BaLaCo2O6 (space group P4/mmm), -2% biaxial strain in the (001) plane / GGA-PBEsol (remark: doubtful) / max. atomic spin moment m_s 1.682 μB
trigonal K1.5Na0.5CrO4 / GGA-PBEsol / frequency of the lowest Γ-point optical mode (negative values denote imaginary frequencies) 17.69 1/cm / mean clamped-ion dielectric constant 2.849 / mean long-wavelength refractive index 1.688 / double refraction (n_e − n_o) 0.012 [measured: refractive index = 1.7361 (hexagonal, at 589 nm, along c)]
CuAu-ordered Al0.5In0.5As (space group P-4m2), +1.6% strain applied along the [110] axis / GW (G0W0@PBE) / calculated lowest direct band-gap energy E_dir 1.118 eV
CrN (space group P63/mmc) / GGA-PBEsol / formation energy -0.74 eV/atom [measured: CrN (face centred cubic, Fm-3m): formation enthalpy = -125 kJ/mol]
Pb3Ti2SnO9 (space group Pm), -2% biaxial strain parallel to (001) / PBE+U / calculated lowest direct band-gap energy E_dir 2.667 eV
V2InC (space group P6_3/mmc), -3% biaxial strain parallel to (0001) / r²SCAN / lattice constant a 2.918 angstrom / c lattice constant 13.82 angstrom / density ρ 7.452 g/cm³ / ⟨d_NN⟩ 2.231 angstrom / minimum first-shell coordination distance d_min of In 2.902 angstrom / maximum first-shell bond length around indium 2.918 angstrom
sodium iridate (space group C2/m), +1.2% strain applied along the [010] axis / GGA-PBEsol / lattice constant a 5.441 angstrom / unit-cell edge length b 9.550 angstrom / c lattice constant 5.547 angstrom / density ρ 7.006 g/cm³ / ⟨d_NN⟩ 2.115 angstrom / minimum first-shell coordination distance d_min of Ir 2.032 angstrom [measured: Na2IrO3 (monoclinic honeycomb, C2/m): a = 5.427, b = 9.395, c = 5.614 Å (single crystal, x-ray diffraction, on the paper's own axes)]
HfSi2O6 (space group C222), at 3 GPa / GGA-PBEsol (remark: doubtful) / hole effective mass (harmonic mean over directions) 1.820 m_e